tetragonal MgBeH4 in I-4
functional: r²SCAN
mass density: 0.94 g/cm3
energy relative to competing phases: 35 meV/atom
cohesive energy per atom: 2.62 eV atom⁻¹

cubic MnFeCo2 in Fm-3m, transition: Curie
functional: PBE force theorem, mean field
Curie point from molecular-field theory with force-theorem exchange constants: 1900 K

trigonal Pt9B in P-31m
functional: GGA-PBE
mass density: 19.58 g/cm3
energy relative to competing phases: 20 meV/atom
cohesive energy per atom: 5.67 eV atom⁻¹
density of states at the Fermi energy: 1.32 per eV per atom

tetragonal CsK4Br5 in I4/mmm
functional: r²SCAN
E_f: -2.0 eV atom⁻¹

cubic Li6OS2 in Fm-3m
functional: GGA-PBE
magnetic moment per atom: 0.0 Bohr magnetons per atom

cubic ScCuSn in F-43m
functional: GGA-PBE
V/N: 20 Å^3/atom

L10 FePd in P4/mmm
functional: r²SCAN
B0: 179 GPa

BaAl2As2 in P63/mmc
functional: r2SCAN+rVV10
calculated band gap: 0.0 eV

tetragonal Pb2OF2 in P4_2/nmc
functional: r2SCAN+rVV10
mass density: 8.35 g/cm3
energy relative to competing phases: -1 meV/atom
cohesive energy per atom: 4.23 eV atom⁻¹
lab value: density = 8.16 g/cm³ (single crystal, measured density)

cubic RuIr3 in Pm-3m
functional: GGA-PBE
shear modulus of elasticity: 228 GPa
Young modulus: 559 GPa

MgHf3OsRh3 in P4/nmm
functional: GGA-PBE
V/N: 17 Å^3/atom

Sc2TiCrC4 in Immm
functional: GGA-PBE
mass density: 4.56 g/cm3
cohesive energy per atom: 6.57 eV atom⁻¹
density of states at the Fermi energy: 0.37 per eV per atom

cubic Ba2AlSbO6 in Fm-3m
functional: GGA-PBE
E_f: -2.4 eV atom⁻¹

monoclinic Na3La2(BO3)3 in C2
functional: r²SCAN
magnetic moment per atom: 0.0 Bohr magnetons per atom

MoPt2Zn in P4/mmm
functional: r²SCAN
shear modulus of elasticity: 107.7 GPa
Young modulus: 280 GPa

monoclinic SrLaVTcO6 in P2_1
functional: r²SCAN
calculated band gap: 0.3 eV

monoclinic W2O2Te3Se4Cl8 in Cc
functional: r2SCAN+rVV10
V/N: 26 Å^3/atom
lab value: volume = 25.97 Å³/atom (diffraction)

triclinic CrF2 in P-1
functional: r2SCAN+U
E_f: -2.7 eV atom⁻¹
lab value: CrF2 (P21/c): formation enthalpy = -757 kJ/mol, or -2.62 eV/atom (298 K)

trigonal Na2TeBr6 in P-31m
functional: r2SCAN+rVV10
mass density: 3.97 g/cm3
energy relative to competing phases: 59 meV/atom
cohesive energy per atom: 2.48 eV atom⁻¹

orthorhombic Na2CuO2 in Immm
functional: r²SCAN
V/N: 13 Å^3/atom

tetragonal CuZnAl4Sb5 in I-4
functional: r²SCAN
E_f: -0.1 eV atom⁻¹

rhombohedral CsSnH3 in R3m
functional: HSE
calculated smallest direct gap: 2.22 eV

orthorhombic Mn2FeCl6 in Pnnm
functional: HSE
V/N: 22 Å^3/atom

triclinic InAl3Te6 in P1
functional: HSE
calculated band gap: 1.8 eV

orthorhombic LaZnGa in Pnma
functional: LDA
magnetic moment per atom: 0.0 Bohr magnetons per atom

hexagonal K3Mo2O7Br in P6_3/mmc
functional: r2SCAN+rVV10
magnetic moment per atom: 0.0 Bohr magnetons per atom

rhombohedral SrCaNCl in R-3m
functional: HSE
calculated band gap: 3.1 eV

cubic BeB6 in Fm-3m
functional: GGA-PBE
mass density: 2.33 g/cm3
energy relative to competing phases: 232 meV/atom
cohesive energy per atom: 5.70 eV atom⁻¹
density of states at the Fermi energy: 0.17 per eV per atom
lab value: BeB6 (tetragonal): density = 2.35 g/cm³ (theoretical density)

T′-La2PdO4 in I4/mmm
functional: r2SCAN+rVV10
mass density: 7.24 g/cm3
cohesive energy per atom: 6.34 eV atom⁻¹
lab value: density = 7.177 g/cm³ (powder, X-ray)

monoclinic LaBi2I5 in P2_1/m
functional: r2SCAN+rVV10
V/N: 41 Å^3/atom

rhombohedral AlVMo2O6 in R32
functional: r2SCAN+U
maximum local magnetic moment: 1.68 Bohr magnetons
magnetization: 0.00 T
energy of the lowest non-ferromagnetic order relative to the ferromagnetic state: -256 meV per magnetic atom

tetragonal KLiHgS2 in I-4m2
functional: HSE
V/N: 24 Å^3/atom